Benchmark for CsNaMoO4·2H2O (P212121)

Volume
- calculated, DFT (r2SCAN): 14.31 Å³/atom
- measured: 14.47 Å³/atom (295 K, diffraction)